DFT results

compound & space group & system & functional & remark & cell volume per atom [Å3/atom] & experiment \\
\hline
TaTi2Al6 intermetallic & C222 & - & AM05 & - & 16.4 & - \\
platinum iridium nickel silicide PtIrNi2Si4 & Pm & - & PET-OMat-S (machine-learned potential) & - & 13.5 & - \\
MgPt & P213 & - & EAM (force field) & - & 18.0 & - \\
Ta6CN2 & P312 & (10-10)-plane biaxial strain: -0.8% & BLYP & - & 13.9 & - \\
barium aluminum zirconium oxide BaAl2ZrO6 & P4/mmm & - & r2SCAN & - & 10.5 & - \\
CaMg2Bi2 & P-3m1 & - & SevenNet-l3i5+D3(BJ) (machine-learned potential) & - & 29.3 & volume = 29.76 Å³/atom (diffraction) \\
TaPI & P-6m2 & - & PBE+D3(BJ) & - & 21.9 & - \\
WSnS3Se & P3m1 & - & PBE+D3(BJ) & - & 20.2 & - \\
wurtzite MgS & P63mc & +0.8% biaxial strain in the (0001) plane & PBE & - & 23.2 & unstrained MgS (Fm-3m): volume = 17.61 Å³/atom (diffraction) \\
Be12Ta & I4/mmm & - & PBEsol & - & 8.6 & - \\
magnesium tantalum niobium oxide MgTaNbO6 & P4_2nm & (001)-plane biaxial strain: +1.5% & MACE-MPA-0+D3(BJ) (machine-learned potential) & - & 11.9 & - \\
GeSi2 & C2/m & uniaxial [100] strain of -1.5% & SevenNet-l3i5 (machine-learned potential) & - & 21.3 & - \\
AlB2-type magnesium diboride & P6/mmm & P = 9 GPa & PBE & - & 9.1 & MgB2 (P6/mmm) at ambient pressure: volume = 9.68 Å³/atom (diffraction) \\
γ-iron(II) orthosilicate & - & (001)-plane biaxial strain: +3% & PBE & - & 10.4 & unstrained Fe2SiO4 (Fd-3m): volume = 9.98 Å³/atom (293 K, diffraction) \\
CdBaAsF & P4/nmm & uniaxial [001] strain of +2% & r2SCAN & - & 23.9 & - \\
Pb3GeO4 & Cm & - & rVV10 & - & 18.4 & - \\
tantalum molybdenum sulfide TaMo3S8 & P-6m2 & (0001)-plane biaxial strain: +4.5% & GFN1-xTB (tight binding) & doubtful: it relaxed to a cell whose proportions differ from the given one's by over 8% & 19.0 & - \\
Zr2CoAuIn intermetallic & Cmmm & - & MACE-MPA-0 (machine-learned potential) & - & 19.2 & - \\
ruthenium silicide RuSi2 & Fm-3m & - & MACE-MPA-0 (machine-learned potential) & - & 15.3 & - \\
cubic perovskite MoBaO3 & Pm-3m & (110)-plane biaxial strain: -2% & rev-vdW-DF2 & - & 13.0 & - \\
InBi3O4Se2 & Amm2 & - & MACE-MPA-0 (machine-learned potential) & - & 18.5 & - \\
Ti2Si3C5 & R3m & uniaxial [1-100] strain of -0.8% & SevenNet-l3i5+D3(BJ) (machine-learned potential) & - & 11.1 & - \\
NbRh intermetallic & Pmma & uniaxial [010] strain of -2% & CHGNet 0.3.0 (machine-learned potential) & - & 16.1 & unstrained NbRh (Pmma): volume = 15.25 Å³/atom (diffraction) \\
GeSi7C8 & P3m1 & uniaxial [0001] strain of -1% & r2SCAN & - & 10.4 & - \\